Simulation summary

Calculations on monoclinic aluminum antimonate(11-1) (No. 13) with r2SCAN+rVV10 yield a surface energy of 1.66 J m⁻². With DFT (r2SCAN), we obtain for orthorhombic Pt10Li5Cs2 (No. 38) a mean atomic volume of 19.3 Å3/atom. Calculations on monoclinic RhF2 (No. 14) with DFT (r2SCAN) yield a mean atomic volume of 13.1 Å3/atom. With DFT (r2SCAN), we obtain for orthorhombic Cs3SbO4 (No. 59) a heat of formation of -1.70 eV per atom. With r2SCAN+rVV10, we obtain for tetragonal ScPSe(001) (No. 129) a vacuum work function of 6.15 eV. With r2SCAN+rVV10, we obtain for wolframite-type zinc molybdate a mean atomic volume of 10.8 Å3/atom. Experimentally, ZnMoO4 (P-1) has a volume of 14.27 Å³/atom (diffraction). With DFT-PBE, we obtain for cubic PdAc(100) (No. 225) a vacuum work function of 3.07 eV. Calculations on a 4-coordinated vacancy neighboring one dopant atom in Sn-doped polar HfO2 for Δμ(O) = −3 eV with our DFT code (r2SCAN, Freysoldt) yield a trap depth Et for the first electron of 2.62 eV, an optical trap depth of the first electron of 4.05 eV, a U (correlation energy) of -0.406 eV and a binding energy of 0.185 eV. Calculations on hexagonal BaNaP(10-10) (No. 189) with r2SCAN+rVV10 yield a surface energy of 0.75 J m⁻². Calculations on Si: the Si(001) surface with 2 B, 1 P and 2 H added, and 2 Si removed, structure 03a628 with our DFT code (PBEsol) yield an energy relative to the initial configuration of -2.19 eV. Calculations on hexagonal Pb2TlPt3 (No. 191) with DFT (r2SCAN) yield a mean atomic volume of 22.9 Å3/atom. Calculations on the NV defect (q = −1) in 3C-SiC with one Sn atom in a back position and strain components of +0.5%, +0.5% and 0% with r2SCAN energies of spin-polarised determinants yield an E(S=0) − E(S=1) of 0.16 eV. Calculations on Al2O3: the α-Al2O3(0001) surface with 1 O and 3 H added, structure 4775a2 with DFT (r2SCAN) yield an energy relative to the initial configuration of -0.88 eV. With DFT (r2SCAN), we obtain for CaYPd2 (P1) a heat of formation of -0.75 eV per atom. With r2SCAN+rVV10, we obtain for orthorhombic Pd2LaGe(101) (No. 62) a vacuum work function of 2.99 eV. Calculations on HF with trifluoroacetic acid, 210 °C, 7000 Pa with PySCF (B3LYP, small basis) (remark: the pressure is the additive's, beside 1,000 Pa of HF) yield a helper-assisted transition-state energy on nitride of -0.44 eV, an additive-assisted fraction of nitride ER of 0.97, a log10 of the nitride removal rate by etching (nm/min) of -1.09 and a log₁₀(selectivity for nitride) of 3.66. With r2SCAN+rVV10, we obtain for rhombohedral SmNaTe2 (No. 166) a mean atomic volume of 32.3 Å3/atom. With DFT (r2SCAN), we obtain for tetragonal Ni11Zr9 (No. 87) a volumetric mass density of 7.68 g/cm³, an E_compound − E_competing phases of 89 meV per atom, an energy of cohesion of 5.48 eV per atom and a total density of states (TDOS) at EF of 0.58 per eV per atom. With hybrid DFT (HSE06), we obtain for orthorhombic Y2O5Se (No. 36) a computed band-gap energy of 5.41 eV. Calculations on orthorhombic PtRhGe(211) (No. 62) with DFT (r2SCAN) yield a vacuum work function of 4.82 eV. Calculations on orthorhombic potassium pentafluorobismuthate(III) (No. 63) with DFT (r2SCAN) yield a volumetric mass density of 4.46 g/cm³, an E_compound − E_competing phases of 8 meV per atom and an energy of cohesion of 3.88 eV per atom. With r2SCAN+rVV10, we obtain for trigonal HfZn2S4 (No. 164) a heat of formation of -1.21 eV per atom. Calculations on GaSb (dopant: Zn, doping density: 10^19.82/cm³, growth: 450 °C at anion share 0.7) with VASP (PBEsol) yield a log10 of the p-type carrier density in 1/cm³ of 19.82, a log₁₀(compensating charge density/cm⁻³) of 12.95 and a dopant supersaturation of -0.424 eV. With HSE06+D3, we obtain for BeGaAsI (P-3m1) a mean atomic volume of 23.6 Å3/atom.